DFT results

| Crystal | Space group | Theory | ΔE$_{f}$ [eV/atom] | experiment |
|---|---|---|---|---|
| MnSnO$_{4}$ | Pbcn, No. 60 | r2SCAN+rVV10 | -1.93 | - |
| Zr$_{4}$Zn$_{2}$N | Fd$\bar{3}$m, No. 227 | r²SCAN | -0.79 | - |
| NbFeGe$_{2}$ | Pbam, No. 55 | r²SCAN | -0.22 | - |
| Ni3Mn3V4O16 | C2221 | r2SCAN+U | -2.08 | - |
| Cu(NO3)2 | I41/a | r2SCAN+U | -0.44 | Cu(NO3)2 (phase not stated): formation enthalpy -303 kJ/mol (298 K) |
| NiPd$_{3}$Si$_{4}$ | P2$_{1}$/m, No. 11 | r²SCAN | -0.49 | - |
| ScZrCu$_{2}$As$_{3}$ | P2$_{1}$/m, No. 11 | r²SCAN | -0.87 | - |
| Bi$_{2}$WO$_{6}$ | P321, No. 150 | r²SCAN | -1.78 | Bi2WO6 (Pca21): formation enthalpy -1441 kJ/mol (oxide-melt solution calorimetry) |
| SrCa(O$_{2}$)$_{2}$ | P4/mmm, No. 123 | r²SCAN | -2.06 | - |
| NiTi$_{3}$S$_{6}$ | R3m, No. 160 | GGA-PBEsol | -1.24 | - |
| Dy$_{6}$Ge$_{2}$SiS$_{14}$ | P3, No. 143 | r²SCAN | -1.73 | - |
| MoPoO$_{5}$ | P2$_{1}$/c, No. 14 | r²SCAN | -1.64 | - |
| RaNbO$_{3}$ | P6$_{3}$/mmc, No. 194 | r2SCAN+rVV10 | -3.07 | - |
| BiGeTeSeI | R3m, No. 160 | r2SCAN+D4 | -0.28 | - |
| Li$_{17}$Zr$_{9}$N$_{17}$ | Cm, No. 8 | r²SCAN | -1.27 | - |
| Sb$_{8}$Te$_{9}$ | R$\bar{3}$m, No. 166 | r2SCAN+rVV10 | -0.12 | - |
| CaSn$_{2}$Te$_{3}$ | P4/mmm, No. 123 | r²SCAN | -0.81 | - |
| Mg$_{3}$Te$_{2}$I$_{2}$ | R$\bar{3}$m, No. 166 | r²SCAN | -1.09 | - |
| IrCuZn$_{6}$ | P4/mmm, No. 123 | r²SCAN | -0.16 | - |
| PtCO3 | P21/m | HSE06+D3 | -0.78 | - |
| Si$_{2}$Sb$_{2}$H$_{7}$ | P$\bar{1}$, No. 2 | r²SCAN | 0.06 | - |
| FeNiP$_{6}$ | Pn$\bar{3}$, No. 201 | r²SCAN | -0.41 | - |
| La$_{2}$InAlTa$_{2}$O$_{10}$ | C2/c, No. 15 | r²SCAN | -3.18 | - |
| CaCeAlSiO$_{6}$ | R3, No. 146 | r2SCAN+U | -3.45 | - |
| MoGa6Al7Sb6As7F | R3 | r2SCAN+rVV10 | -0.27 | - |
| LiGaAl2O2N2 | P21 | HSE | -1.90 | - |
| Na$_{3}$ReO$_{4}$(O$_{2}$) | I4/mcm, No. 140 | r²SCAN | -1.52 | - |
| Ba8Ca2V6O25 | P3 | r²SCAN | -3.11 | - |
| CsPt$_{2}$Si$_{2}$ | Fmmm, No. 69 | r²SCAN | -0.56 | - |
| Sc9Sb3N8 | P-3m1 | r²SCAN | -1.78 | - |
| Bi2MgO6 | Pbcn | r²SCAN | -1.33 | - |
| LaTiSbO$_{6}$ | P$\bar{1}$, No. 2 | r²SCAN | -2.84 | - |